{"formula": "monoclinic Ru3MnO8", "sg": "C2/m, #12", "case": "-1.5% isotropic strain within the (001) plane", "xc": "PBE", "electronic density of states near the Fermi level (within about 0.4 eV) [states/eV per atom]": 0.616, "spin polarization near the Fermi level [%]": 9.45, "maximum spin magnetic moment on a single atom [μB]": 2.240, "ΔE vs. the undeformed cell [meV atom⁻¹]": 3.959, "average in-plane stress (tensile positive) [GPa]": -3.781}
{"formula": "TiNb7N8", "sg": "Pmmm", "xc": "vdW-DF-C09", "electronic density of states near the Fermi level (within about 0.4 eV) [states/eV per atom]": 0.475}
{"formula": "orthorhombic Th2ZnN3", "sg": "Immm, #71", "xc": "r2SCAN", "electronic density of states near the Fermi level (within about 0.4 eV) [states/eV per atom]": 0.216}
{"formula": "rhombohedral Nb2CN", "sg": "R-3m, #166", "xc": "LDA (VWN)", "electronic density of states near the Fermi level (within about 0.4 eV) [states/eV per atom]": 0.327}
{"formula": "GeSi9C2", "sg": "Cm", "case": "-1.5% biaxial strain in the (010) plane", "xc": "r2SCAN", "electronic density of states near the Fermi level (within about 0.4 eV) [states/eV per atom]": 0.080, "ΔE vs. the undeformed cell [meV atom⁻¹]": 6.493, "average in-plane stress (tensile positive) [GPa]": -4.165}
{"formula": "hexagonal CsW3O9", "sg": "P6/mmm, #191", "case": "2.5 GPa", "xc": "PBEsol", "electronic density of states near the Fermi level (within about 0.4 eV) [states/eV per atom]": 0.119}
{"formula": "MoMnZnAl9", "sg": "P-6m2", "xc": "PBE", "electronic density of states near the Fermi level (within about 0.4 eV) [states/eV per atom]": 0.451, "spin polarization near the Fermi level [%]": -10.47, "maximum spin magnetic moment on a single atom [μB]": 1.577}
{"formula": "tetragonal VNbO4", "sg": "I-4m2, #119", "case": "nonmagnetic calculation", "xc": "MS2", "electronic density of states near the Fermi level (within about 0.4 eV) [states/eV per atom]": 0.448, "energy relative to the ferromagnetically initialized configuration [meV per V atom]": 908.6}
{"formula": "monoclinic HfTi2MoSi8", "sg": "Pm, #6", "xc": "SCAN", "electronic density of states near the Fermi level (within about 0.4 eV) [states/eV per atom]": 0.400}
{"formula": "monoclinic Ta4Co6RhCu", "sg": "Cm, #8", "xc": "PBE", "electronic density of states near the Fermi level (within about 0.4 eV) [states/eV per atom]": 1.273, "spin polarization near the Fermi level [%]": -8.47, "maximum spin magnetic moment on a single atom [μB]": 0.910}
{"formula": "monoclinic RhCu3Al8", "sg": "C2, #5", "case": "-1.2% isotropic strain within the (001) plane", "xc": "LDA", "electronic density of states near the Fermi level (within about 0.4 eV) [states/eV per atom]": 0.356, "ΔE vs. the undeformed cell [meV atom⁻¹]": 2.061, "average in-plane stress (tensile positive) [GPa]": -1.468}
{"formula": "hexagonal Zr2Al3C4", "sg": "P6_3/mmc, #194", "case": "[0001], [11-20] shear strain component = +3%", "xc": "PBEsol", "electronic density of states near the Fermi level (within about 0.4 eV) [states/eV per atom]": 0.112, "ΔE vs. the undeformed cell [meV atom⁻¹]": 5.701, "shearing stress [GPa]": 5.143}
{"formula": "alpha-AgF2", "sg": "Pbca, #61", "case": "uniaxial strain ∥ [100]: -2%", "xc": "rev-vdW-DF2", "electronic density of states near the Fermi level (within about 0.4 eV) [states/eV per atom]": 0.576, "ΔE vs. the undeformed cell [meV atom⁻¹]": 0.687, "σ (uniaxial, tension positive) [GPa]": -0.675}
{"formula": "hexagonal TaCu5", "sg": "P6_322, #182", "xc": "r2SCAN", "remark": "doubtful: the average over energy may be far from the value at the Fermi level itself, and can even change the other way", "electronic density of states near the Fermi level (within about 0.4 eV) [states/eV per atom]": 0.521}
{"formula": "rhombohedral PdCo", "sg": "R-3m, #166", "case": "under biaxial strain of -2.25% in the (0001) plane, other dimensions fixed", "xc": "AM05", "remark": "not the ground state", "electronic density of states near the Fermi level (within about 0.4 eV) [states/eV per atom]": 1.438, "maximum spin magnetic moment on a single atom [μB]": 1.873, "measured": "unstrained PdCo (alloy, Fm-3m): ordered moment 2 μB (for Co, neutron diffuse scattering)"}
{"formula": "tetragonal Ba4ScSbTa2O12", "sg": "P4/mmm, #123", "case": "uniaxial strain ∥ [110]: -2%", "xc": "r2SCAN", "electronic density of states near the Fermi level (within about 0.4 eV) [states/eV per atom]": 0.132}
{"formula": "hexagonal Zr2Fe3Ga", "sg": "P6_3/mmc, #194", "xc": "PBE", "electronic density of states near the Fermi level (within about 0.4 eV) [states/eV per atom]": 0.720, "spin polarization near the Fermi level [%]": -0.87, "maximum spin magnetic moment on a single atom [μB]": 1.617}
{"formula": "Fe4B3", "sg": "C2/c", "xc": "PBEsol", "electronic density of states near the Fermi level (within about 0.4 eV) [states/eV per atom]": 0.685, "spin polarization near the Fermi level [%]": -30.78, "maximum spin magnetic moment on a single atom [μB]": 1.709}
{"formula": "trigonal PbGe3", "sg": "P3m1, #156", "xc": "LDA", "electronic density of states near the Fermi level (within about 0.4 eV) [states/eV per atom]": 0.200}
{"formula": "HfV3O8", "sg": "Immm", "case": "at 3 GPa", "xc": "PBE", "electronic density of states near the Fermi level (within about 0.4 eV) [states/eV per atom]": 0.474, "spin polarization near the Fermi level [%]": 94.52}
{"formula": "hexagonal WS3", "sg": "P6/mmm, #191", "xc": "PW91", "electronic density of states near the Fermi level (within about 0.4 eV) [states/eV per atom]": 0.518}
{"formula": "orthorhombic Ta4RhAl11", "sg": "C222, #21", "xc": "LDA", "electronic density of states near the Fermi level (within about 0.4 eV) [states/eV per atom]": 0.402}
{"formula": "monoclinic Hf2CrN3", "sg": "C2/c, #15", "xc": "PBEsol", "electronic density of states near the Fermi level (within about 0.4 eV) [states/eV per atom]": 0.425, "spin polarization near the Fermi level [%]": 6.33, "maximum spin magnetic moment on a single atom [μB]": 2.185}
{"formula": "cubic Hf4Co7Ge6", "sg": "Im-3m, #229", "case": "[110], [001] shear strain component = +1.5%", "xc": "PBE", "electronic density of states near the Fermi level (within about 0.4 eV) [states/eV per atom]": 0.444}